Computed values

Experimentally, KTaO3 (Pm-3m) has a = 3.989 Å (cubic perovskite) and a density of 6.97 g/cm³ (perovskite). According to DFT (PBE), KTaO3 [Pm-3m] has a lattice constant a of 4.029 Å, a density of 6.808 g/cm³, a mean distance to the nearest neighbour of 2.181 Å, a shortest distance from Ta to its first shell of neighbours of 2.014 Å and a longest distance from Ta to its first shell of neighbours of 2.014 Å.
At the DFT (PBE) level, CdMn₃Te₄ [#164] (at a pressure of 1.5 GPa) shows a lattice constant a of 4.125 Å, a lattice constant c of 13.15 Å, a density of 6.750 g/cm³, a mean distance to the nearest neighbour of 2.874 Å, a shortest distance from Te to its first shell of neighbours of 2.847 Å and a longest distance from Te to its first shell of neighbours of 3.018 Å.
According to DFT (PBE), Er₄FeGe [#124] has a lattice constant a of 6.966 Å and a lattice constant c of 5.954 Å.
Measurements on AgSbS2 (C2/c) find a = 12.859, c = 13.227 Å (295 K, powder XRD, on the paper's own axes). Measurements on unstrained AgSbS2 (miargyrite, C2/c) find a density of 5.2 g/cm³. At the DFT (r2SCAN) level, α-silver antimony disulfide [#15] (uniaxially strained by -1.5% along [001]) shows a lattice constant a of 12.83 Å, a lattice constant b of 4.652 Å, a lattice constant c of 13.06 Å, a density of 5.060 g/cm³, a mean distance to the nearest neighbour of 2.454 Å and a shortest distance from Ag to its first shell of neighbours of 2.388 Å.
At the DFT (PBEsol) level, Hf₂Zr₃O₁₀ [#139] shows a lattice constant a of 3.569 Å, a lattice constant c of 25.24 Å, a density of 8.164 g/cm³, a mean distance to the nearest neighbour of 2.182 Å, a shortest distance from Hf to its first shell of neighbours of 2.179 Å and a longest distance from Hf to its first shell of neighbours of 2.179 Å.
According to DFT (PBE), Nb2AsP [Imm2] (+1% uniaxial strain along [100]) has a lattice constant a of 3.419 Å, a lattice constant b of 3.420 Å, a lattice constant c of 11.57 Å, a density of 7.159 g/cm³, a mean distance to the nearest neighbour of 2.572 Å and a shortest distance from As to its first shell of neighbours of 2.619 Å.
At the DFT (r2SCAN) level, BiTiO3 [Pm-3m] (at 2 GPa) shows a lattice constant a of 3.930 Å, a density of 8.343 g/cm³, a mean distance to the nearest neighbour of 2.128 Å, a shortest distance from Bi to its first shell of neighbours of 2.779 Å, a longest distance from Bi to its first shell of neighbours of 2.779 Å and a change in volume of -1.003 %.
At the DFT (PBE) level, ScInGaAlS₆ [#146] shows a lattice constant a of 6.375 Å, a lattice constant c of 17.11 Å, a density of 3.712 g/cm³, a mean distance to the nearest neighbour of 2.469 Å, a shortest distance from Ga to its first shell of neighbours of 2.456 Å and a longest distance from Ga to its first shell of neighbours of 2.562 Å.
According to DFT (PBEsol), TiZrC₂ [#123] has a lattice constant a of 3.191 Å, a lattice constant c of 4.492 Å, a density of 5.922 g/cm³ and a mean distance to the nearest neighbour of 2.246 Å.
According to DFT (PBEsol), SnSi₃ [#42] (uniaxially strained by +1% along [001]) has a lattice constant a of 4.010 Å, a lattice constant b of 9.571 Å, a lattice constant c of 10.27 Å, a density of 3.421 g/cm³, a mean distance to the nearest neighbour of 2.418 Å and a shortest distance from Sn to its first shell of neighbours of 2.554 Å.
According to DFT (PBE), MgZnSe₂ [#156] has a lattice constant a of 4.147 Å, a lattice constant c of 6.787 Å, a density of 4.069 g/cm³, a mean distance to the nearest neighbour of 2.513 Å, a shortest distance from Se to its first shell of neighbours of 2.486 Å and a longest distance from Se to its first shell of neighbours of 2.608 Å.
As measured, unstrained AlSb (F-43m) has a density of 4.26 g/cm³ (300 K). According to DFT (PBE), wurtzite aluminium antimonide ((0001)-plane biaxial strain: -2.4%) has a lattice constant a of 4.289 Å, a lattice constant c of 7.314 Å, a density of 4.239 g/cm³, a mean distance to the nearest neighbour of 2.656 Å, a shortest distance from Sb to its first shell of neighbours of 2.656 Å and a longest distance from Sb to its first shell of neighbours of 2.697 Å.
When WO3 (P21/c) is measured, the density is 7.16 g/cm³ (crystalline, approximate). According to DFT (PBE), tungstia [#63] has a lattice constant a of 5.520 Å, a lattice constant b of 5.554 Å, a lattice constant c of 7.492 Å, a density of 6.703 g/cm³, a mean distance to the nearest neighbour of 1.811 Å and a longest distance from O to its first shell of neighbours of 1.905 Å.
Measurements on unstrained In2O3 (corundum type, R-3c) find a = 5.49, c = 14.52 Å. Measurements on unstrained In2O3 (rhombohedral, R-3c) find a density of 7.31 g/cm³. According to DFT (PBEsol), corundum-type diindium trioxide [#167] (uniaxially strained by +3% along [0001]) has a lattice constant a of 5.464 Å, a lattice constant c of 14.95 Å, a density of 7.154 g/cm³, a mean distance to the nearest neighbour of 2.135 Å, a shortest distance from In to its first shell of neighbours of 2.135 Å and a longest distance from In to its first shell of neighbours of 2.262 Å.
At the DFT (PBEsol) level, AuPb₄ [#68] (input structure: Ccce (No. 68)) shows a lattice constant a of 6.902 Å, a lattice constant b of 12.07 Å, a lattice constant c of 6.775 Å, a density of 12.07 g/cm³, a mean distance to the nearest neighbour of 2.936 Å and a shortest distance from Au to another atom of 2.936 Å.
According to DFT (PBEsol), ZnScAlSe4 [R3m] (at 4 GPa) has a lattice constant a of 3.813 Å, a lattice constant c of 36.57 Å, a density of 4.904 g/cm³, a mean distance to the nearest neighbour of 2.425 Å and a mean distance from the Se site to its first shell of neighbours of 2.563 Å.
According to DFT (PBEsol), ThSbSe [P4/nmm] has a lattice constant a of 4.231 Å, a lattice constant c of 8.647 Å, a density of 9.285 g/cm³ and a mean distance to the nearest neighbour of 2.995 Å.
In the lab, MnSe (Fm-3m) shows a density of 5.55 g/cm³ (288 K). According to DFT (PBEsol), MnSe [R-3m] has a lattice constant a of 3.756 Å, a lattice constant c of 9.150 Å, a density of 5.966 g/cm³ and a mean distance to the nearest neighbour of 2.651 Å.
At the DFT (PBE) level, SnSi₄C₅ [#44] shows a lattice constant a of 3.189 Å, a lattice constant b of 16.02 Å, a lattice constant c of 4.520 Å, a density of 4.188 g/cm³ and a mean distance to the nearest neighbour of 1.918 Å.
According to PBE+D3(BJ), W₃MoS₂Se₆ [#156] has a lattice constant a of 3.247 Å, a lattice constant c of 25.22 Å, a density of 8.548 g/cm³, a mean distance to the nearest neighbour of 2.493 Å, a shortest distance from Mo to its first shell of neighbours of 2.413 Å and a longest distance from Mo to its first shell of neighbours of 2.529 Å.
According to DFT (r2SCAN), HfTa₂ZrSi₄ [#25] ((001)-plane biaxial strain: +3%) has a lattice constant a of 3.132 Å, a lattice constant b of 8.762 Å, a lattice constant c of 5.040 Å, a density of 8.931 g/cm³, a mean distance to the nearest neighbour of 2.754 Å and a shortest distance from Hf to its first shell of neighbours of 2.857 Å.
In experiments on PbTiO3 (Pm-3m), a = 3.964 Å (cubic perovskite, cubic phase). In experiments on PbTiO3 (P4mm), the density is 7.72 g/cm³ (ceramic). According to DFT (PBEsol), cubic lead(II) titanate has a lattice constant a of 3.918 Å, a density of 8.367 g/cm³, a mean distance to the nearest neighbour of 2.121 Å and a shortest distance from Pb to another atom of 2.771 Å.
At the DFT (PBE) level, Ti₃FeAl₂B [#227] shows a lattice constant a of 11.61 Å.
At the DFT (PBE) level, SnSiGe₂ [#25] (at a pressure of 3 GPa) shows a lattice constant a of 4.094 Å, a lattice constant b of 4.131 Å, a lattice constant c of 5.825 Å, a density of 4.924 g/cm³, a mean distance to the nearest neighbour of 2.480 Å and a shortest distance from Ge to its first shell of neighbours of 2.437 Å.